Simulation summary

GeScInTe4 (R3m)
functional: LDA
volume per atom: 28.2 Å³ per atom

ZrHfBaCaO₆ (Pm), under uniaxial strain of +3% in the [100] direction, other dimensions fixed
functional: HSE06@PBE
computed band gap: 5.43 eV

Ti₂LaKO₆ (P4/mmm), ordered, space group P4/mmm, 33% unlike pairs
functional: HSEsol
computed band gap: 3.36 eV

PbSnTe₂ (P4/nmm)
functional: r²SCAN
computed direct gap E_g,dir: 0.556 eV

PbSO3 (P21/m)
functional: LDA
volume per atom: 13.7 Å³ per atom
experimental value: volume 14.77 Å³/atom (diffraction)

AgTe (Pnma)
functional: PBE
unit cell dimension a: 20.10 angstrom
unit-cell edge length b: 8.996 angstrom
lattice parameter c: 4.839 angstrom
crystallographic density D_x: 7.149 g/cm³
mean nearest-neighbour (NN) spacing: 2.813 angstrom
shortest center-to-vertex distance in the Te coordination polyhedron: 2.800 angstrom
experimental value: a = 20.1, b = 8.882, c = 4.614 Å (diffraction, on the paper's own axes), density 7.5 g/cm³ (empressite, given as specific gravity)

InSc₃N₄ (C2/m), under 6 GPa
functional: PBE
unit cell dimension a: 10.57 angstrom
unit-cell edge length b: 3.208 angstrom
lattice parameter c: 5.536 angstrom
crystallographic density D_x: 5.487 g/cm³
mean nearest-neighbour (NN) spacing: 2.223 angstrom
shortest center-to-vertex distance in the Sc coordination polyhedron: 2.202 angstrom

CaH2O2, sheet, -3% biaxial strain in its plane
functional: r²SCAN
electron affinity: 0.71 eV

MgZnO2 (R-3m), -3% uniaxial strain along [0001]
functional: PBEsol
lowest optical-branch frequency at the BZ center (negative for an imaginary mode): 178.7 cm^-1
⟨ε_∞⟩: 4.011

bismuth tetrathiophosphate (BiPS₄) (I4̄), in the unit cell of InPS₄
functional: GW (G0W0@PBE)
computed band gap: 0.91 eV

GaB₃N₂As₂ (Pmm2)
functional: GFN1-xTB (tight binding)
remark: doubtful: it relaxed to a cell whose proportions differ from the given one's by over 8%
volume per atom: 14.1 Å³ per atom

NiCs₄O₃ (P1̄)
functional: PBE+U
magnetic moment per atom: 0.25 μ_B/atom

gallium sesquioxide (Ga₂O₃) (R3̄), in the unit cell of Al₂O₃
functional: PBEsol
mean nearest-neighbour (NN) spacing: 1.843 angstrom
mean Ga-site bond distance (CN = 6): 1.948 angstrom

GaAlNSb (Pmc21)
functional: MACE-MPA-0 (machine-learned potential)
remark: doubtful: it relaxed to a cell whose proportions differ from the given one's by over 8%
lowest optical-branch frequency at the BZ center (negative for an imaginary mode): 65.23 cm^-1

cadmium metastannate (CdSnO₃) (R32)
functional: LDA
remark: doubtful: it includes the strain energy of another functional's geometry
enthalpy of formation: -1.69 eV/atom

CoAuSn4 (C2/m)
functional: rev-vdW-DF2
average distance from the Sn site to its first coordination shell: 2.982 angstrom

Cd2HgS3 (I-4m2), +2% biaxial strain in the (001) plane, other dimensions held
functional: r²SCAN
lowest optical-branch frequency at the BZ center (negative for an imaginary mode): 31.86 cm^-1

ZnCdCl₄, freestanding sheet
functional: PBE
unit cell dimension a: 3.754 angstrom
unit-cell edge length b: 12.99 angstrom
mean nearest-neighbour (NN) spacing: 2.524 angstrom
height difference Δz between the highest and lowest atoms: 2.996 angstrom
shortest center-to-vertex distance in the Cd coordination polyhedron: 2.646 angstrom
distance from cadmium to the furthest atom in its first coordination sphere: 2.704 angstrom

SnNiO₂Cl₂, freestanding sheet, uniaxially strained by -0.75% along a shortest lattice vector
functional: HSEsol
computed band gap: 1.70 eV

WSTe (R3m)
functional: LDA
remark: without LO-TO splitting
highest optical phonon frequency at Γ: 398 cm^-1

Fe5Pd2PtNi2 (P4mm), on the lattice of Fe5Co2PtNi2
functional: PBEsol
magnetic moment per atom: 1.61 μ_B/atom

ScAl3N4 (P3m1)
functional: PBEsol
volume per atom: 11.4 Å³ per atom

rock-salt silver monochloride (Fm3̄m)
functional: r²SCAN
remark: without LO-TO splitting
highest optical phonon frequency at Γ: 116 cm^-1
experimental value: highest zone-centre phonon 119 cm⁻¹ (25 K, far-infrared reflection)

GaInO₃ (R3c)
functional: LDA
bulk modulus: 193 GPa

W₃Ti (P2/m), +0.75% uniaxial strain parallel to [001]
functional: LDA
distance from titanium to the furthest atom in its first coordination sphere: 2.721 angstrom
average strain perpendicular to the loading direction: -0.255 %

GaAlO3 (R-3), at 3 GPa
functional: PBEsol
change in cell volume: -1.257 %

cadmium(II) telluride (CdTe) (P6₃/mmc)
functional: PBE
enthalpy of formation: -0.31 eV/atom
experimental value: CdTe (F-43m): formation enthalpy -92.5 kJ/mol (single crystal, 298 K)

Ni₃CoGe₂Si₂ (Pm), ε_biax = -0.75% in the (001) plane
functional: PET-OMat-S (machine-learned potential)
volume per atom: 12.7 Å³ per atom

PbSrZr2O6 (Amm2)
functional: PBEsol
volume per atom: 14.3 Å³ per atom

TiHf₂O₆ (I4/mmm), under 4 GPa
functional: PBEsol
change in cell volume: -1.436 %

Al₂Ni (P3̄m1)
functional: PET-MAD-S 1.6 (machine-learned potential)
remark: without LO-TO splitting
highest optical phonon frequency at Γ: 382 cm^-1

Hf₃S₃Te₂Se (P31m), under uniaxial strain of +2% in the [112̄0] direction, other dimensions fixed
functional: PBE+D3(BJ)
remark: doubtful
electronic density of states near the Fermi level (within about 0.2 eV): 0.066 states/eV per atom